DFT results

ZnSnO₂ [P4mm, tetragonal] | MACE-MPA-0+D3(BJ) (machine-learned potential) (remark: doubtful: it relaxed to a cell whose proportions differ from the given one's by over 8%; without LO-TO splitting) | highest optical phonon frequency at Γ: 532 cm-1
rock-salt zinc monoxide [Fm-3m, cubic], +1% (001) biaxial strain | DFT (PBEsol) (remark: without LO-TO splitting) | highest optical phonon frequency at Γ: 278 cm-1; vs lab value: unstrained ZnO (P63mc): highest zone-centre phonon 551.7 cm⁻¹ (single crystal, 10 K, inelastic neutron scattering)
ordered Ge₀.₃₇₅Si₀.₆₂₅ [Amm2, orthorhombic], +2% (100) biaxial strain | Tersoff (force field) (remark: without LO-TO splitting) | highest optical phonon frequency at Γ: 493 cm-1
Fe₂PdNi [P4/mmm, tetragonal] | MACE-MPA-0 (machine-learned potential) (remark: without LO-TO splitting) | highest optical phonon frequency at Γ: 227 cm-1